CuRh2Zn (I-4m2), at the lattice parameters of IrRh2Zn; LAK; density of states within about 0.2 eV of the Fermi level: 0.564 states/eV per atom; mean Fermi velocity: 3.235 10⁵ m/s; spin polarisation near the Fermi level: -28.42 %; largest spin moment on one atom: 0.699 μB
Zn2Si2P2SbAs (C2); PBEsol; formation energy: -0.15 eV/atom
BaCaSn2O6 (Imm2); r²SCAN+D3(BJ) (remark: without LO-TO splitting); highest zone-center phonon frequency: 755 cm-1
HfS2 (R-3m); vdW-DF3-opt1 (remark: without LO-TO splitting); highest zone-center phonon frequency: 329 cm-1; vs observed: HfS2 (P-3m1): highest zone-centre phonon 336 cm⁻¹ (single crystal, Raman scattering)
Al7P2Sb5 (R3m); PBEsol; lowest optical phonon at the zone centre (negative if imaginary): 31.73 cm⁻¹; mean lattice thermal conductivity at 300 K: 18.95 W/(m K); lattice thermal conductivity across the c axis at 300 K: 20.79 W/(m K); mean lattice thermal conductivity at 300 K with a single isotope of each element: 19.19 W/(m K)
AgBiOSe (P4/nmm), (110)-plane biaxial strain: -1.5%; HSE06; theoretical smallest direct gap: 1.324 eV; energy relative to the unstrained cell: 4.195 meV/atom; mean in-plane stress, positive in tension: -2.426 GPa
InGa3P4 (Pm), pressure: 3 GPa; PBEsol (remark: without LO-TO splitting); highest zone-center phonon frequency: 397 cm-1
B2 NiMn, +4.5% strain along [001], no Poisson relaxation; MEAM (force field); lowest optical phonon at the zone centre (negative if imaginary): 281.1 cm⁻¹
Sr2GaGe (Amm2), at the lattice parameters of Ca2GaGe; SCAN; density of states within about 0.2 eV of the Fermi level: 0.370 states/eV per atom; mean Fermi velocity: 3.285 10⁵ m/s
CuAu-type copper indium selenide; r²SCAN+D3(BJ)-ATM; formation energy: -0.54 eV/atom; vs observed: CuInSe2 (I-42d): formation enthalpy -200 kJ/mol
BeHg3S4 (I-42m); r²SCAN+D3(BJ)-ATM; formation energy: -0.50 eV/atom
Na2TaBiO6 (R3), (10-10)-plane biaxial strain: -0.8%; mBJ; theoretical band gap: 2.43 eV
BaInAu2Zn (I-4m2); LDA; density of states within about 0.2 eV of the Fermi level: 0.522 states/eV per atom
InAl2GaAs2Sb2 (Pm); r²SCAN+D4; theoretical band gap: 0.39 eV
Fr2HfF6 (P-3m1); PBEsol; elastic constant C33: 26.76 GPa; elastic constant C44: 10.31 GPa; Poisson's ratio (Hill average): 0.306; longitudinal speed of sound in a polycrystal: 2.278 km/s; transverse speed of sound in a polycrystal: 1.204 km/s; elastic Debye temperature: 146.6 K
TiTaAlC (P-3m1); r2SCAN; density: 7.903 g/cm³; mean distance to the nearest neighbour: 2.321 Å; lattice constant a: 3.064 Å; lattice constant c: 13.84 Å; shortest distance from Al to another atom: 2.862 Å
vanadium aluminium carbide MAX phase, uniaxially strained by +3% along [1-100]; PBEsol; density of states within about 0.2 eV of the Fermi level: 0.569 states/eV per atom; energy relative to the unstrained cell: 10.20 meV/atom; uniaxial stress, positive in tension: 9.046 GPa
MgPt2Ni (Cmmm); r2SCAN; density of states within about 0.2 eV of the Fermi level: 0.617 states/eV per atom; mean Fermi velocity: 4.688 10⁵ m/s; spin polarisation near the Fermi level: -46.28 %; largest spin moment on one atom: 0.877 μB
Ti3MoRh2 (P4/mmm); PET-OMat-S (machine-learned potential); lowest optical phonon at the zone centre (negative if imaginary): 88.94 cm⁻¹
AgCd2InS4 (I-42m), pressure: 6 GPa; SevenNet-l3i5+D3(BJ) (machine-learned potential); volume: 22.8 Å³/atom
ScAuO2 (P63/mmc); r2SCAN; formation energy: -2.44 eV/atom
WMo2S2Se4 (Cm); mBJ; theoretical band gap: 1.15 eV
InGeSbS (P3m1); r²SCAN+D3(BJ); volume: 28.1 Å³/atom
SnGeSi8 (Cm); r2SCAN; formation energy: 0.05 eV/atom
Ta5Pd2 (I4/mmm); EAM (force field) (remark: without LO-TO splitting); highest zone-center phonon frequency: 158 cm-1
Sc6Li2CdGa3 (Immm); HSE06; volume: 19.6 Å³/atom
Na3Sr3Zn3Bi2As (Imm2); optPBE-vdW (remark: doubtful: it includes the strain energy of another functional's geometry); formation energy: -0.53 eV/atom
stannic sulfide (R-3m), (0001)-plane biaxial strain: +1.6%; rev-vdW-DF2; theoretical smallest direct gap: 0.708 eV; vs observed: unstrained SnS2 (P-3m1): smallest direct gap 2.88 eV (optical measurement)
BaSrMg4Ag6 (P6/mmm); PBEsol; density of states within about 0.4 eV of the Fermi level: 0.472 states/eV per atom
Ti6Nb2MoNi3 (Cmmm); vdW-DF3-opt1; theoretical band gap: 0.00 eV
Sr5SSe4 (I4/mmm); PBEsol; static dielectric constant: 11.7
NbMo6 (R-3m); PBEsol; elastic constant C33: 403.5 GPa; elastic constant C44: 141.3 GPa; Poisson's ratio (Hill average): 0.301; longitudinal speed of sound in a polycrystal: 6.502 km/s; transverse speed of sound in a polycrystal: 3.468 km/s; elastic Debye temperature: 461.7 K